First-principles data

I-Cu₂S₄W (space group I4̄2m, tetragonal) / PBE+D3(BJ) / volume per atom 20.4 A^3/atom
Sb₂Se₃ (space group Pnma, orthorhombic) / PBE+D3(BJ) / volume per atom 26.4 A^3/atom; vs experiment: volume = 27.09 Å³/atom (diffraction)
Al₂CdHg₃Pd₂ (space group Pm, monoclinic) / DFT (PBEsol) / volume per atom 18.7 A^3/atom
GaIn₂O₆Sc (space group R3, rhombohedral) / WC / volume per atom 11.7 A^3/atom
MoNTi (space group I4̄m2, tetragonal) / PET-MAD-S 1.6 (machine-learned potential) / volume per atom 12.0 A^3/atom
GeSiTh₂ (space group Pmc2₁, orthorhombic) / DFT (r2SCAN) / volume per atom 25.1 A^3/atom
alpha-HgI2 (space group P42/nmc) / PET-OMat-S+D3(BJ) (machine-learned potential) / volume per atom 40.1 A^3/atom; vs experiment: volume = 39.46 Å³/atom (diffraction)
F₆Rb₂Si (space group Fm3̄m, cubic) / DFT (r2SCAN) / volume per atom 16.4 A^3/atom